Calculated properties

cadmium zinc sulfide CdZn3S4 (P3m1, no. 156), under biaxial strain of +2% in the (0001) plane; PW91; average electron effective mass: 0.16 m_e
Ag2S (silver sulphide) (Fm-3m, no. 225); DFT-PBE (remark: doubtful: it includes the strain energy of another functional's geometry); formation energy from the elements: 0.03 eV/atom; vs expt.: Ag2S (acanthite, P21/c): formation enthalpy -32 kJ/mol, or -0.111 eV/atom (298.15 K)
platinum palladium nickel silicide PtPdNi2Si4 (Pm, no. 6), under biaxial strain of +2% in the (001) plane; DFT-PBE; longest Pd–neighbour distance in the first coordination sphere: 2.877 angstrom; ε_⊥ (normal to the (001) plane): -2.031 %
β-bismuth monoiodide; PET-OMAD-S+D3(BJ) (machine-learned potential) (remark: without LO-TO splitting); ω_max(Γ): 130 cm^-1; vs expt.: highest zone-centre phonon 115 cm⁻¹ (polarised Raman at room temperature)